| crystal | space group | system | functional | remark | result | experimental value |
|---|---|---|---|---|---|---|
| ReW3 | Immm, #71 | uniaxially strained by +4.5% along [001], zero transverse strain | DFT-PBEsol | - | density of states within about 0.2 eV of the Fermi level 0.658 states/eV per atom; mean Fermi velocity 5.924 10⁵ m/s; energy relative to the unstrained cell 48.87 meV/atom; uniaxial stress, positive in tension 21.60 GPa | - |
| HfSn3S8 | - | sheet, -1% biaxial strain in its plane | DFT (r2SCAN) | - | electron affinity 5.7 eV | - |
| GeSi5C5Sn | R3, #146 | +1% equibiaxial strain in (0001) | DFT-PBE | - | volume 13 Å³/atom | - |
| Zn2MgO3 | P3m1, #156 | in the CdZn2O3 lattice | DFT-PBEsol | - | bulk modulus 85 GPa | - |
| NbTaK2O6 | Amm2, #38 | - | DFT (r2SCAN) | doubtful | mean distance to the nearest neighbour 2.113 Å; shortest distance from Nb to another atom 1.889 Å | - |
| TaAlO4 | Cmc21, #36 | - | DFT (LDA) | doubtful: it includes the strain energy of another functional's geometry | formation energy -3.1 eV/atom | - |
| PtCs2C2 | P-3m1, #164 | - | DFT (r2SCAN) | - | volume 29 Å³/atom | volume 28.71 Å³/atom (diffraction) |
| CoFe4 | Fmmm, #69 | - | DFT-PBEsol | - | longest distance from Fe to its first shell of neighbours 2.425 Å | - |
| alpha-cristobalite SiO2 | P41212 | +2% biaxial strain in the (100) plane | DFT-PBEsol | - | energy relative to the unstrained cell 0.751 meV/atom; mean in-plane stress, positive in tension 0.739 GPa | - |
| WTi | P21/m, #11 | +0.5% equibiaxial strain in (001) | DFT (r2SCAN) | - | volume 16 Å³/atom | - |
| alpha-V2O5 | - | +1.5% equibiaxial strain in (100) | DFT (LDA) | doubtful: it relaxed to a cell whose proportions differ from the given one's by over 8% | calculated band gap 1.4 eV | unstrained V2O5 (orthorhombic layered (Pmmn)): optical gap 2.38 eV (optical reflectance) |
| BiAgEu | P63/mmc, #194 | +3% equibiaxial strain in (0001) | DFT-PBEsol | - | lattice constant a 5.007 Å; lattice constant c 7.443 Å; density 9.634 g/cm³; mean distance to the nearest neighbour 3.073 Å; shortest distance from Bi to its first shell of neighbours 2.891 Å; longest distance from Bi to its first shell of neighbours 2.891 Å | unstrained BiAgEu (P63/mmc): a = 4.877, c = 8.139 Å |
| CdNaP | P63mc, #186 | - | BLYP | without LO-TO splitting | highest zone-center phonon 247 cm-1 | - |
| BaAs2 | P6/mmm, #191 | - | DFT-PBEsol | - | volume 28 Å³/atom | BaAs2 (Pc): volume 28.99 Å³/atom (diffraction) |
| In2YAlN4 | P3m1 | - | SevenNet-0 (machine-learned potential) | - | elastic constant C44 32.52 GPa | - |
| InPdAu | F-43m, #216 | - | PET-OMAD-S (machine-learned potential) | - | volume 20 Å³/atom | - |
| VAlO4 | I-4m2, #119 | - | DFT-PBEsol | doubtful: it includes the strain energy of another functional's geometry | formation energy -2.5 eV/atom | - |
| ZnCdTe2 | P-4m2, #115 | +2.4% (110) biaxial strain, out-of-plane dimension fixed | PBE+D3(BJ) | - | electron effective mass 0.06 m_e | - |
| Zr2MnTlF11 | C2/m, #12 | - | PBE+U | - | largest spin moment on one atom 4.700 μB | - |
| Mn2AsPS6 | - | sheet | HSE03 | - | magnetic moment 0.4 μB/atom | - |
| SnSi2C3 | P3m1, #156 | - | DFT (LDA) | doubtful: it includes the strain energy of another functional's geometry | formation energy 0.6 eV/atom | - |
| NbTaLi2O6 | R-3, #148 | +1% equibiaxial strain in (0001) | DFT-PBEsol | - | electron effective mass 0.60 m_e | - |
| CuEuP | P63/mmc, #194 | in the BaCuP lattice | DFT (LDA) | - | largest spin moment on one atom 6.595 μB | - |
| Cd2SSe | Pmn21, #31 | - | DFT (r2SCAN) | - | calculated band gap 1.4 eV | - |
| Mn2La2O7 | Fd-3m, #227 | - | SevenNet-l3i5 (machine-learned potential) | without LO-TO splitting | highest zone-center phonon 538 cm-1 | - |
| V2LiNaO4 | P-3m1, #164 | - | PET-MAD-S 1.6 (machine-learned potential) | - | shear modulus (Hill average) 116.8 GPa; Young's modulus (Hill average) 284.4 GPa; elastic constant C11 402.7 GPa; elastic constant C12 128.4 GPa; elastic constant C13 44.67 GPa; elastic constant C33 301.8 GPa | - |
| Bi2Cs3Br9 | P-3m1, #164 | - | DFT-PBEsol | without LO-TO splitting | highest zone-center phonon 188 cm-1 | highest zone-centre phonon 192 cm⁻¹ (trigonal (I), powder, 300 K, Raman) |
| NaO2 | P42/mnm, #136 | - | PW91 | - | calculated band gap 0.0 eV | - |
| AlAg2Co | P3m1, #156 | uniaxially strained by +1.5% along [11-20], zero transverse strain | DFT-PBEsol | - | mean distance to the nearest neighbour 2.570 Å; shortest distance from Al to its first shell of neighbours 2.410 Å; longest distance from Al to its first shell of neighbours 2.412 Å | - |
| Sc2Se2Te | R3m, #160 | - | PBE+D3(BJ) | - | elastic constant C33 56.30 GPa; elastic constant C44 16.41 GPa | - |
| VNbTiSi6 | P2, #3 | - | DFT-PBEsol | - | calculated band gap 0.0 eV | - |
| AgFeO2 | Cmcm | +2% uniaxial strain along [100] | HSE03 | - | calculated band gap 2.1 eV | unstrained AgFeO2 (3-layer polytype, R-3m): optical gap 1.82 eV (powder, diffuse reflectance) |